Calculated properties

We ran HISS on a neutral vacant O site (site 2 of 2) in rhombohedral BiAlMg2O6 (No. 146) (40 atoms per supercell) (remark: doubtful) and found that its calculated widest gap near the Fermi level is 2.623 eV.

When rhombohedral MoCo2Si3 (No. 160) is calculated with sX-LDA, the calculated widest gap near the Fermi level is 0.397 eV and the calculated gap between filled and empty levels is 0.397 eV.

When Se replacing O (site 1 of 5) in triclinic MoLi4O5 (No. 2) (sublattice concentration 1/20) is calculated with r2SCAN+D3(BJ)-ATM, the calculated widest gap near the Fermi level is 1.911 eV and the calculated gap between filled and empty levels is 1.911 eV.

We ran LDA on triclinic KMnCl3 (potassium manganese trichloride) (No. 2) and found that its calculated widest gap near the Fermi level is 2.831 eV and its calculated gap between filled and empty levels is 2.831 eV.

When neutral antisite Ti on the vanadium sublattice in tetragonal VTi2O6 (No. 136) (36 atoms per supercell) is calculated with HSE06 (remark: doubtful), the calculated widest gap near the Fermi level is 2.230 eV.

When neutral antisite Tl on the Cs sublattice in tetragonal TlMgCsF4 (No. 107) (35 atoms per supercell) is calculated with HSE06, the calculated widest gap near the Fermi level is 5.422 eV and the calculated gap between filled and empty levels is 5.422 eV.

We ran GW (G0W0@HSE06) on neutral antisite Cd on the Hg sublattice in orthorhombic ordered Cd0.75Hg0.25S0.75Se0.25 (No. 38) (32 atoms per supercell) and found that its calculated widest gap near the Fermi level is 1.536 eV and its calculated gap between filled and empty levels is 1.536 eV.

We ran LDA on Ti replacing Cu in 3R-copper(I) aluminate (sublattice concentration 1/13) (remark: doubtful: the moment doesn't fit the electron count, so bands are partly filled on this k-mesh) and found that its calculated widest gap near the Fermi level is 1.193 eV and its calculated gap between filled and empty levels is 0.000 eV.

When a neutral Te vacancy in ZnAl2Se3Te (P1) (35-atom cell) is calculated with r2SCAN+D4, the calculated widest gap near the Fermi level is 2.358 eV and the calculated gap between filled and empty levels is 2.358 eV.

We ran HSE06 on Au replacing Cu in rhombohedral CuScO2 (6.25% Au doping) and found that its calculated widest gap near the Fermi level is 3.565 eV and its calculated gap between filled and empty levels is 3.565 eV. In experiments on undoped CuScO2 (3-layer polytype, R-3m), the optical gap is 3.88 eV (powder, UV-vis absorption spectra).

We ran HSE06+D3(BJ) on neutral interstitial Se in triclinic ordered Hf0.25Zr0.75SSe (No. 1) (24 atoms per supercell) and found that its calculated widest gap near the Fermi level is 0.963 eV and its calculated gap between filled and empty levels is 0.963 eV.

When Ag substituting for Pb (site 2 of 3) in Pb3TiO5 (P21) (16.7% Ag) is calculated with rMS-RPBEl (remark: doubtful), the calculated widest gap near the Fermi level is 1.115 eV.

We ran HSE06 on a neutral vacant O site in tetragonal HfGeO4 (hafnium germanate) (No. 141) (36 atoms per supercell) and found that its calculated widest gap near the Fermi level is 4.241 eV and its calculated gap between filled and empty levels is 4.241 eV.

We ran HSE06 on β-barium fluorozirconate and found that its calculated widest gap near the Fermi level is 8.832 eV and its calculated gap between filled and empty levels is 8.832 eV.

We ran HSE06 on orthorhombic Bi2CdBa2 (No. 36) and found that its calculated widest gap near the Fermi level is 0.496 eV and its calculated gap between filled and empty levels is 0.496 eV.

We ran HSE06 on P substituting for Te (next to 4 Cd) in Cd3HgSeTe3 (P3m1) (1 in 12) and found that its calculated widest gap near the Fermi level is 0.725 eV and its calculated gap between filled and empty levels is 0.000 eV.

When Se replacing Mg in magnesium metasilicate post-perovskite (No. 63) (16.7% Se doping) is calculated with HISS, the calculated widest gap near the Fermi level is 4.511 eV and the calculated gap between filled and empty levels is 4.511 eV. Experiment gives undoped MgSiO3 (enstatite, Pbca) a band gap of 8.8 eV (300 K, normal-incidence specular reflectance).

When KCaCl3 (Cmcm) is calculated with r2SCAN+D3(BJ), the calculated widest gap near the Fermi level is 5.935 eV and the calculated gap between filled and empty levels is 5.935 eV.

When Ge4S2SeTe (R3m) is calculated with GW (G0W0@r2SCAN), the calculated widest gap near the Fermi level is 0.461 eV and the calculated gap between filled and empty levels is 0.461 eV.

When vanadium replacing Cu in stannite-type copper zinc tin sulfide (sublattice concentration 1/8) is calculated with r2SCANh (remark: doubtful: the cell isn't fully relaxed), the calculated widest gap near the Fermi level is 0.732 eV, the calculated gap between filled and empty levels is 0.000 eV, the net spin moment of the cell is 3.25 μB and the largest spin moment on one atom is 2.472 μB.

When rhombohedral Sc2Se3 (scandium sesquiselenide) (No. 148) is calculated with HSE06, the calculated widest gap near the Fermi level is 1.842 eV and the calculated gap between filled and empty levels is 1.842 eV. In the lab, Sc2Se3 (Fddd) shows a band gap of 2.13 eV.

We ran GW (G0W0@r2SCAN) on a neutral vacant Y site (site 3 of 3) in monoclinic Y2Se3 (yttrium sesquiselenide) (No. 12) (30 atoms per supercell) and found that its calculated widest gap near the Fermi level is 1.244 eV and its calculated gap between filled and empty levels is 1.109 eV.

When a neutral Sn-on-Ge antisite (next to 1 Si and 3 Sn) in Sn3GeSi2 (Cm) (36-atom cell) is calculated with HSE06, the calculated widest gap near the Fermi level is 0.695 eV and the calculated gap between filled and empty levels is 0.695 eV.

We ran HISS on rhombohedral Li2RbSbBr6 (No. 148) and found that its calculated widest gap near the Fermi level is 3.994 eV and its calculated gap between filled and empty levels is 3.994 eV.